Simulation summary

[MACE-MPA-0+D3(BJ) (machine-learned potential)] orthorhombic TiVO4 [No. 31], (010) surface, 3.7 Å thick film: surface energy per unit area = 0.76 J/m²
[DFT (PBE)] trigonal HfSSe [No. 156], two-dimensional (2D) nanosheet, 5-layer slab (remark: doubtful): EA = 5.52 eV
[r²SCAN+rVV10] monoclinic HfTiSSe3 [No. 6]: electronic density of states near the Fermi level (within about 0.4 eV) = 0.162 states/eV per atom
[GFN1-xTB (tight binding)] GaNb4Se8 [F-43m], neutral Ga interstitial, 26-atom cell: electronic density of states near the Fermi level (within about 0.4 eV) = 0.854 states/eV per atom
[r²SCAN+rVV10] monoclinic In3AlGa2Se6 [No. 8] (remark: doubtful: it relaxed to a cell whose proportions differ from the given one's by over 8%): V/N = 25.7 Å³/atom
[DFT (PBE)] trigonal Mg4S2SeTe [No. 156], neutral magnesium vacancy (VMg) (next to 3 S and 1 Te), cell size N_atoms = 32 (remark: doubtful): net magnetic moment of the simulation cell (spin only) = 0.223 μB, largest single-site spin moment (m_max) = 0.098 μB
[DFT (PBE)] tetragonal Na3PSe4 [No. 114], (001) surface, 11.2 Å thick film: EA = 3.93 eV
[DFT (PBE)] CuNi3Sn2, (001)-oriented slab, thickness ≈ 13 Å, indexed as {001} in the underlying tetragonal cell, Si substituted for the outermost Sn: average distance from each atom to its closest neighbor = 2.446 Å, z_max − z_min of the atomic positions = 9.814 Å, first-neighbor distance from a substitutional site to the film's host atoms = 2.336 Å
[PET-OMAD-S (machine-learned potential)] orthorhombic ZrTiNbN3 [No. 44]: GH = 133.3 GPa, Hill-averaged Young's modulus = 342.0 GPa
[r2SCAN meta-GGA] CoBr2, two-dimensional (2D) nanosheet: ionisation energy = 6.72 eV
[DFT (PBE)] AuAg3, (0001)-oriented slab, thickness ≈ 10 Å, Cu substituted for the outermost Ag: average distance from each atom to its closest neighbor = 2.708 Å, z_max − z_min of the atomic positions = 6.994 Å, first-neighbor distance from a substitutional site to the film's host atoms = 2.708 Å
[HSE06 hybrid DFT] HfSe2, sheet: ionisation energy = 5.96 eV
[DFT (PBEsol)] NbW [Cmme], (010) surface, 6.9 Å film (remark: doubtful: it includes the strain energy of another functional's geometry): surface energy per unit area = 3.06 J/m²
[DFT (PBE)] RuRhCoAl3 [Amm2]: electronic density of states near the Fermi level (within about 0.2 eV) = 0.278 states/eV per atom
[PET-OMat-S (machine-learned potential)] tetragonal HfCoNiSi2 [No. 129]: lowest optical-branch frequency at the BZ center (negative for an imaginary mode) = 87.38 cm-1
[DFT-LDA] monoclinic Sb2S3 [No. 12], magnesium atom occupying an antimony lattice site (MgSb) (3-fold site), site fraction 1/12 (remark: doubtful: it includes the strain energy of another functional's geometry): substitution energy = -1.51 eV
[r²SCAN+D4] Na2ThF6 [P-62m], (10-10) surface, 5.2 Å film: ionisation energy = 8.01 eV
[SevenNet-0+D3(BJ) (machine-learned potential)] orthorhombic Ta2O5 [No. 65], (010) surface, 19.7 Å thick film: surface energy per unit area = 0.85 J/m²
[r2SCAN meta-GGA] hexagonal BaAlSi [No. 187], (11-20) surface, 6.4 Å thick film: average distance from each atom to its closest neighbor = 2.763 Å, slab thickness between the outermost nuclei = 4.886 Å, shortest interatomic distance = 2.410 Å
[DFT (PBEsol)] monoclinic ZrO2, (001) surface, 5.2 Å thick film: EA = 3.16 eV [experimental value: ZrO2 (phase not stated): electron affinity 2.5 eV]
[DFT-LDA] tetragonal LaOBiS2 [No. 129]: V/N = 21.9 Å³/atom
[HSE06 hybrid DFT] wurtzite ZnS [No. 186]: calculated bandgap = 3.55 eV [experimental value: band gap 3.91 eV (2H, 2 K, gap at Gamma)]
[rev-vdW-DF2] rhombohedral GeBi2Te4 [No. 166]: V/N = 32.4 Å³/atom [experimental value: volume 29.61 Å³/atom (diffraction)]
[DFT-LDA] Ta2NbGe6 [C222], Ti substituting for Ta, 1 in 8 (remark: doubtful: it includes the strain energy of another functional's geometry): substitution energy = -0.72 eV
[DFT (PBEsol)] tetragonal LiBGeO4 [No. 82], (100) surface, 4.5 Å thick film: surface energy per unit area = 1.41 J/m²
[DFT (PBE)] orthorhombic AgTaS3 [No. 63], (110) surface, 9.9 Å thick film: EA = 5.35 eV
[DFT (PBE)] trigonal ordered Ga0.5Al0.5N [No. 156], neutral gallium vacancy (VGa), cell size N_atoms = 36 (remark: doubtful: the moment doesn't fit the electron count, so bands are partly filled on this k-mesh): net magnetic moment of the simulation cell (spin only) = 2.154 μB, largest single-site spin moment (m_max) = 0.411 μB
[DFT (PBEsol)] monoclinic GeSiN2O [No. 9], (010) surface, 8.5 Å thick film: surface energy per unit area = 1.91 J/m²
[MACE-MPA-0+D3(BJ) (machine-learned potential)] orthorhombic MgGeN2 [No. 33], (100) surface, 8.3 Å thick film: surface energy per unit area = 2.09 J/m²
[rVV10] monoclinic W2MoS6 [No. 8], two-dimensional (2D) nanosheet, 3-layer slab (remark: doubtful): ionisation energy = 5.44 eV
[r2SCAN meta-GGA] hexagonal LiCo2 [No. 194]: electronic density of states near the Fermi level (within about 0.4 eV) = 0.671 states/eV per atom, spin polarization around the Fermi energy = -64.08 %, largest single-site spin moment (m_max) = 1.942 μB
[DFT (PBEsol)] orthorhombic CaAg [No. 63], (001) surface, 9.1 Å thick film: WF = 3.21 eV